According to DFT-r2SCAN, a (10-10)-cut slab of Ti$_3$Pd$_3$Ge$_2$Si (about 11 Å thick (on the ordered crystal's own axes)) has a work function φ of 3.7 eV.

According to DFT-r2SCAN, hafnium substituting for titanium (Hf$_{\mathrm{Ti}}$) in Ti$_4$Co$_7$Ge$_6$ (Im-3m, cubic) (1 in 8) (remark: doubtful: it includes the strain energy of another functional's geometry) has a substitution energy E$_{sub}$ of -0.3 eV.

At the DFT-PBEsol level, K2IBr3 (C2/m) shows a highest phonon frequency at q = 0 for the cell used in the calculation of 187.3 cm⁻¹ and a mixing energy relative to KBr$_2$ and KI$_2$ in the C2/m structure of -66.97 meV atom⁻¹.

According to AFQMC, CaF$_2$ (P4$_2$/mnm, tetragonal) has a cohesion energy of 5.334 eV per atom. Measurements on CaF2 (Fm-3m) find a cohesive energy of 1548 kJ/mol (enthalpy of atomization).

At the DFT (LDA) level, the MoCr$_4$ (100) surface (I4/m, tetragonal) (9.7 Å film) (remark: doubtful: it includes the strain energy of another functional's geometry) shows a surface energy γ of 3.5 J/m².

At the MACE-MPA-0+D3(BJ) (machine-learned potential) level, Li$_2$SnS$_2$O (P1, triclinic) shows a bulk modulus B$_0$ of 42 GPa.

At the r2SCAN0 level, vanadium substituting for silver in chalcopyrite AgAlTe$_2$ (1 in 8) shows a calculated largest spacing between adjacent energy levels near the Fermi level of 1.792 eV, a calculated E$_{LUMO}$ − E$_{HOMO}$ of 1.792 eV, a total spin moment per cell of 4 Bohr magnetons and a maximum atom-resolved spin moment of 3.240 Bohr magnetons. In the lab, undoped AgAlTe2 (I-42d) shows a band gap of 2.35 eV.

At the DFT (LDA) level, Na substituting for Sr in BaSr2Pd (Cmcm) (1 in 12) shows a DOS near E$_F$ (about ±0.4 eV) of 0.601 states/eV per atom.

At the DFT-r2SCAN level, a neutral C interstitial in TiCoAl4 (Amm2) (36-atom cell) shows a DOS near E$_F$ (about ±0.4 eV) of 0.510 states/eV per atom.

At the DFT-HSE06 level, the Fe$_2$CoNi$_3$ (11-20) surface (P-3m1, trigonal) (7.4 Å film) (remark: doubtful: it includes the strain energy of another functional's geometry) shows a surface energy γ of 1.6 J/m².

At the DFT-HSE06 level, MnIr4 (I4/m) (remark: not the ground state) shows a magnetic moment of 0.8 μB/atom.

At the DFT-r2SCAN level, the (100) surface of Rb2MnHgCl6 (Fm-3m) (7.2 Å film) (remark: not the ground state; doubtful: the run may have ended in a false, metastable or unconverged electronic or spin state) shows a mean nearest-neighbour distance of 2.574 Å, a distance between the top and bottom atomic planes of the slab of 6.263 Å and a shortest interatomic distance of 2.272 Å.